Simulation summary

Within r2SCAN, Al$_3$La$_2$O$_9$Y (#123) (-0.75% equibiaxial strain in (001)) is found to have a cell parameter a of 3.725 Å, a c-axis length of 11.32 Å, a crystal density of 6.255 g/cm³, an average nearest-neighbour interatomic distance of 2.015 Å, a minimum first-shell coordination distance d$_{min}$ of Y of 2.600 Å and a first-shell Y bond distance (max.) of 2.634 Å. Within PBE, GeSSn$_4$Te$_4$ (#160) is found to have a cell parameter a of 4.382 Å, a c-axis length of 55.19 Å, a crystal density of 5.916 g/cm³ and an average nearest-neighbour interatomic distance of 2.983 Å. Within PBE, FeNiSi$_2$ (#4) (-1.5% equibiaxial strain in (001)) is found to have a cell parameter a of 4.387 Å, a cell length b of 4.408 Å, a c-axis length of 4.519 Å, a crystal density of 6.489 g/cm³, an average nearest-neighbour interatomic distance of 2.299 Å and a minimum first-shell coordination distance d$_{min}$ of Fe of 2.271 Å. Within PBE, NiPd (#12) is found to have a cell parameter a of 8.922 Å, a cell length b of 2.707 Å, a c-axis length of 4.511 Å, a crystal density of 10.35 g/cm³, an average nearest-neighbour interatomic distance of 2.548 Å and a lattice parameter β (conventional cell) of 103.5 degrees. Within LDA, AsHf$_2$PRu$_2$ (#174) (+1% equibiaxial strain in (0001)) is found to have a cell parameter a of 6.438 Å, a c-axis length of 7.590 Å, a crystal density of 12.16 g/cm³, an average nearest-neighbour interatomic distance of 2.520 Å, a minimum first-shell coordination distance d$_{min}$ of P of 2.415 Å and a first-shell P bond distance (max.) of 2.708 Å. Within PBEsol, FeMnNiPt (#47) (-2.4% equibiaxial strain in (001)) is found to have a cell parameter a of 3.551 Å, a cell length b of 3.573 Å, a c-axis length of 3.767 Å, a crystal density of 12.67 g/cm³, an average nearest-neighbour interatomic distance of 2.519 Å and a minimum first-shell coordination distance d$_{min}$ of Pt of 2.519 Å. In experiments on unstrained VSi2 (hexagonal, P6222), a = 4.562 Å and the density is 4.7 g/cm³. C40 VSi2 (P6422) (-3% uniaxial strain along [11-20]) was studied in PBE, where its cell parameter a equals 4.549 Å, its c-axis length equals 6.392 Å, its crystal density equals 4.743 g/cm³, its average nearest-neighbour interatomic distance equals 2.487 Å, its minimum first-shell coordination distance d$_{min}$ of V equals 2.501 Å and its first-shell V bond distance (max.) equals 2.686 Å. Within PBEsol, CuAu-ordered GaAlAs2 (P-4m2) is found to have a cell parameter a of 4.013 Å, a c-axis length of 5.670 Å, a crystal density of 4.483 g/cm³ and an average nearest-neighbour interatomic distance of 2.457 Å. As measured, PtNi3 (Pm-3m) has a = 3.67 Å (cP4). L12 PtNi3 (Pm-3m) was studied in PBE, where its cell parameter a equals 3.655 Å, its crystal density equals 12.62 g/cm³ and its average nearest-neighbour interatomic distance equals 2.584 Å. Within PBE, Br$_6$K$_2$PbSn (#123) (at 1 GPa) is found to have a cell parameter a of 5.832 Å, a c-axis length of 11.66 Å, a crystal density of 3.701 g/cm³, an average nearest-neighbour interatomic distance of 3.135 Å, a minimum first-shell coordination distance d$_{min}$ of Sn of 2.875 Å and a first-shell Sn bond distance (max.) of 2.916 Å. Experiment gives CoCrO4 (Cmcm) a = 5.524, b = 8.308, c = 6.234 Å (diffraction, on the paper's own axes). Experiment gives CoCrO4 (phase not stated) a density of 4 g/cm³ (298 K). Within PBEsol, CoCrO4 (Cmcm) is found to have a cell parameter a of 5.393 Å, a cell length b of 7.918 Å, a c-axis length of 5.852 Å, a crystal density of 4.649 g/cm³ and an average nearest-neighbour interatomic distance of 1.709 Å. Within PBE, Ca$_3$Fe$_2$P$_4$Zn$_2$ (#12) is found to have a cell parameter a of 6.850 Å, a cell length b of 3.978 Å, a c-axis length of 15.36 Å and a lattice parameter β (conventional cell) of 90.10 degrees. Al$_8$Eu$_2$Fe (#123) was studied in PBE+U, where its cell parameter a equals 4.302 Å and its c-axis length equals 11.42 Å. Within r2SCAN, a sheet of thallium(I) oxide is found to have a cell parameter a of 3.524 Å, an average nearest-neighbour interatomic distance of 2.540 Å, a thickness between the outermost atoms of 3.041 Å, a minimum first-shell coordination distance d$_{min}$ of Tl of 2.540 Å and a first-shell Tl bond distance (max.) of 2.540 Å. Within LDA, MoSi$_6$W$_2$ (#21) (-2.4% equibiaxial strain in (010)) is found to have a cell parameter a of 4.452 Å, a cell length b of 8.022 Å, a c-axis length of 6.411 Å, a crystal density of 9.170 g/cm³, an average nearest-neighbour interatomic distance of 2.491 Å and a minimum first-shell coordination distance d$_{min}$ of Si of 2.484 Å. When Ti2N (P42/mnm) at ambient pressure is measured, a = 4.945, c = 3.034 Å (diffraction) and the density is 4.913 g/cm³ (X-ray density). ε-dititanium nitride (at 4 GPa) was studied in r2SCAN, where its cell parameter a equals 4.914 Å, its c-axis length equals 3.010 Å, its crystal density equals 5.015 g/cm³, its average nearest-neighbour interatomic distance equals 2.061 Å and its average nearest-neighbor distance at the 3-coordinate Ti site equals 2.063 Å.